Simulation summary

When NbMo3Se7Te (P3m1) is calculated with LDA (remark: doubtful: it includes the strain energy of another functional's geometry), the enthalpy of formation is -0.70 eV/atom.

We ran HSE06 on BiOF (R-3m) (in the unit cell of HoOF) and found that its calculated energy gap is 3.94 eV. Experimentally, unstrained BiOF (P4/nmm) has a band gap of 3.4 eV.

We ran LDA (VWN) on the strontium magnesium bromide Sr$_{2}$MgBr$_{6}$ (C2/m) and found that its calculated lowest direct bandgap is 3.092 eV.

We ran HSE06 on the hafnium platinum germanide Hf$_{2}$PtGe (P2$_{1}$/m) and found that its cell volume per atom is 19.0 Å^3/atom.

We ran r2SCAN on Lu$_{4}$AlSiNO$_{8}$ (P2$_{1}$/c) and found that its electron effective mass m* is 0.43 m_e.

We ran PET-OMat-S (machine-learned potential) on Ti3PtB4 (Pmmm) (remark: without LO-TO splitting) and found that its highest phonon wavenumber at q = 0 (without LO–TO splitting) is 843 cm⁻¹.

When the nickel silicide Ni$_{5}$Si (Cmmm) (alternating spin-up and spin-down (100) planes) is calculated with r2SCAN, the electronic density of states near the Fermi level (within about 0.4 eV) is 1.024 states/eV per atom, the maximum local spin moment is 0.222 μB and the total energy relative to the FM-initialised calculation is 14.83 meV per Ni atom.

We ran PBEsol on Cr3AlN2 (P63/mmc) (on the lattice of Ti3AlN2) and found that its v$_{t}$ (polycrystal) is 3.235 km s⁻¹ and its Debye temperature (elastic) is 466.1 K.

When BaSrNH (P6$_{3}$mc) is calculated with DD-r2SCANH, the strong-absorption edge at α = 10 × 10⁴ cm⁻¹ is 3.049 eV, the reflectance R at λ = 589 nm is 17.91 %, the index of refraction n for 589 nm light is 2.467, the k at 589 nm is 0.000, the index of refraction n for 193 nm light is 1.546 and the k at 193 nm is 1.399.

When intermetallic SrNiAl$_{2}$ (Cmcm) is calculated with PBEsol (remark: without LO-TO splitting), the highest phonon wavenumber at q = 0 (without LO–TO splitting) is 342 cm⁻¹.

We ran SevenNet-l3i5 (machine-learned potential) on AgCNSe (Pnnm) (biaxially strained by -2.4% in the (010) plane) and found that its cell volume per atom is 23.4 Å^3/atom.

We ran PBEsol on intermetallic IrPtNi$_{2}$Al$_{4}$ (R-3m) and found that its bulk modulus is 195 GPa.

We ran PBEsol on intermetallic CeZnIn (P6$_{3}$/mmc) and found that its cell volume per atom is 22.4 Å^3/atom.

We ran PBEsol on A15 V$_{3}$Pt (Pm-3n) and found that its cell volume per atom is 13.4 Å^3/atom. As measured, it has a volume of 13.95 Å³/atom (diffraction).

When LaTiO3 (Imma) is calculated with PBEsol, the density ρ is 6.508 g/cm3, the mean nearest-neighbour (NN) spacing is 2.073 Å, the a is 5.529 Å, the lattice constant b is 7.774 Å, the unit-cell edge length c is 5.574 Å and the mean Ti-site bond distance (CN = 6) is 1.984 Å.

We ran PBEsol on CePtNi3Pd (Imma) and found that its cell volume per atom is 15.0 Å^3/atom.